We ran DFT (PBEsol) on GeSi3 (P3m1) ((0001)-plane biaxial strain: -1%) and found that its incompressibility is 94 GPa.
When cubic BaF2 (Fm-3m) is calculated with DFT (PBEsol), the incompressibility is 62 GPa. Experimentally, it has a bulk modulus of 57 GPa (cubic, 293 K, polycrystal average from single-crystal data).
We ran PET-OMAD-S (machine-learned potential) on theta-Al2Cu (at 1.5 GPa) and found that its incompressibility is 109 GPa. In experiments on Al2Cu (I4/mcm) at ambient pressure, the bulk modulus is 117 GPa (powder, equation of state fit).
When galena (lead(II) sulfide) (Fm-3m) is calculated with DFT-LDA, the incompressibility is 65 GPa. Experimentally, it has a bulk modulus of 58.6 GPa (295 K, Voigt-Reuss-Hill average of measured elastic constants).
We ran DFT (PBEsol) on B1 niobium monocarbide and found that its incompressibility is 322 GPa. When it is measured, the bulk modulus is 296 GPa.
When SnSi3 (P-4m2) is calculated with PET-OMAD-S (machine-learned potential), the incompressibility is 71 GPa.
We ran DFT (PBEsol) on Cd3SnTe4 (P4/mmm) and found that its incompressibility is 54 GPa.
We ran PET-OMAD-S (machine-learned potential) on rock-salt tin antimonide and found that its incompressibility is 55 GPa.
We ran r2SCAN meta-GGA on AlRu (P63/mmc) (in the unit cell of AlCu) and found that its incompressibility is 253 GPa. Experiment gives unstrained AlRu (Pm-3m) a bulk modulus of 208 GPa (polycrystal, experimental column of Table 8).
When ZrTiN (Pmn21) is calculated with r2SCAN meta-GGA, the incompressibility is 194 GPa.
When TaW7 (Im-3m) is calculated with EAM (force field), the incompressibility is 293 GPa.
We ran DFT (PBE) on BeCdZnTe3 (P3m1) and found that its incompressibility is 43 GPa.
When HgZnSSe (P3m1) is calculated with DFT-LDA, the incompressibility is 65 GPa.
When B2 RuTi (Pm-3m) is calculated with DFT (PBE), the incompressibility is 215 GPa.
When KNaCl2 (P4/mmm) is calculated with DFT (PBEsol), the incompressibility is 22 GPa.
When NbV2B6 (R-3m) is calculated with PET-OMAD-S (machine-learned potential), the incompressibility is 253 GPa.
We ran DFT (PBEsol) on C54 titanium disilicide and found that its incompressibility is 153 GPa. As measured, it has a bulk modulus of 148.9 GPa (single crystal, Hill average of Nakamura's measured elastic constants).
We ran DFT (PBEsol) on Ta2NbB6 (R-3m) and found that its incompressibility is 314 GPa.
We ran DFT (PBEsol) on body-centered cubic rubidium and found that its incompressibility is 3 GPa. Experimentally, Rb (Im-3m) has a bulk modulus of 2.5 GPa (bcc).
When L12 Sc3In is calculated with PET-OMAD-S (machine-learned potential), the incompressibility is 59 GPa.
We ran SevenNet-l3i5 (machine-learned potential) on W2IrAg (Pmm2) and found that its incompressibility is 278 GPa.
We ran DFT (PBEsol) on YGaN2 (P3m1) and found that its incompressibility is 129 GPa.
We ran r2SCAN meta-GGA on hcp lutetium and found that its incompressibility is 47 GPa. As measured, it has a bulk modulus of 47.6 GPa (CRC handbook value).
We ran PET-OMAD-S (machine-learned potential) on Mg3Sb2 (magnesium antimonide) (P-3m1) (at 2 GPa) and found that its incompressibility is 50 GPa. As measured, Mg3Sb2 (trigonal CaAl2Si2-type, P-3m1) at ambient pressure has a bulk modulus of 38 GPa (300 K, equation of state fit to powder XRD).
When beta-magnesium silicide is calculated with DFT (PBEsol), the incompressibility is 57 GPa. In experiments on Mg2Si (Fm-3m), the bulk modulus is 55 GPa.
We ran DFT (PBEsol) on Nb4Fe4Sb3As (P-43m) and found that its incompressibility is 188 GPa.
When hcp zinc is calculated with DFT (PBEsol), the incompressibility is 88 GPa. Experiment gives it a bulk modulus of 72 GPa (hcp).
When BaMg4 (I4/mmm) is calculated with MACE-MPA-0 (machine-learned potential), the incompressibility is 23 GPa.
We ran DFT (PBEsol) on TiGeO4 (Cmmm) and found that its incompressibility is 227 GPa.
We ran DFT (PBE) on rock-salt tin(II) telluride (Fm-3m) and found that its incompressibility is 41 GPa. As measured, it has a bulk modulus of 43.3 GPa (cubic, single crystal, 250 K, from single-crystal elastic constants).
When L12 PtAu3 is calculated with DFT (PBEsol), the incompressibility is 200 GPa.
We ran DFT (PBEsol) on V (vanadium) (Im-3m) and found that its incompressibility is 198 GPa. In experiments on it, the bulk modulus is 158 GPa.